titanium(III) oxybromide (TiOBr) [Pmmn] / HSE06+D3 / theoretical band gap 2.06 eV
PbAs2O6 [P-31m] / HSE06+D3 / theoretical band gap 4.04 eV
UTeO$_6$ [R-3] / HSE06 hybrid DFT / theoretical band gap 3.12 eV
zirconium nitride fluoride (ZrNF) [P2$_1$/c] / HSE06+D3 / theoretical band gap 3.32 eV
TiPt2H [I-4m2] / r2SCAN meta-GGA / theoretical band gap 0.00 eV
NaCu3TiSe4 [P-43m] / DD-r2SCANH with spin-orbit coupling / theoretical band gap 2.61 eV
ZnBeS$_2$ [Pna2$_1$] / DD-RSH-CAM with spin-orbit coupling / theoretical band gap 5.29 eV
PtTe [R-3m] / r2SCAN+D4 / theoretical band gap 0.00 eV; vs measured: band gap = 0 eV (a metal, no gap)
B11 TiAu [P4/nmm] / r2SCAN+rVV10 / theoretical band gap 0.00 eV
KAs4O6Cl [P6/mmm] / HSE06+D3 / theoretical band gap 4.70 eV
Tl$_2$CdCl$_4$ [C2/c] / DD-r2SCANH with spin-orbit coupling / theoretical band gap 4.97 eV
Sc$_2$Zr$_3$Pt$_3$ [Cmcm] / r2SCAN meta-GGA / theoretical band gap 0.00 eV
defect chalcopyrite mercury gallium sulfide / HSE06 hybrid DFT / theoretical band gap 2.66 eV; vs measured: band gap = 2.79 eV
PbMg(BO3)2 [R-3] / DD-r2SCANH with spin-orbit coupling / theoretical band gap 4.84 eV
Nb$_2$TeSe$_2$O$_{13}$ [C2] / HSE06+D3 / theoretical band gap 2.92 eV
K$_2$SiTe$_3$ [C2/m] / HSE06 hybrid DFT / theoretical band gap 1.49 eV
β-vanadia / HSE06 hybrid DFT / theoretical band gap 2.89 eV; vs measured: V2O5 (Pmmn): optical gap = 2.31 eV (powder, diffuse reflectance)
ScAu2Al [Fm-3m] / r2SCAN+rVV10 / theoretical band gap 0.00 eV; vs measured: band gap = 0 eV (a metal, no gap)
Ta$_9$O$_{21}$(AsO$_4$) [I-4] / an optimally tuned hybrid with spin-orbit coupling / theoretical band gap 4.95 eV
scheelite-type YVO4 [I41/a] / HSE06 hybrid DFT / theoretical band gap 4.40 eV; vs measured: YVO4 (I41/amd): optical gap = 4.0 eV (approximate absorption edge)
LaCoGe [P4/nmm] / r2SCAN+rVV10 / theoretical band gap 0.00 eV
strontium thioaluminate (SrAl$_2$S$_4$) [I422] / HSE06 hybrid DFT / theoretical band gap 4.95 eV
GdTeI [Pmmn] / r2SCAN+rVV10 / theoretical band gap 1.74 eV
CdSc$_2$S$_4$ [Fd-3m] / HSE06 hybrid DFT / theoretical band gap 1.97 eV; vs measured: optical gap = 2.3 eV (spinel, optical absorption)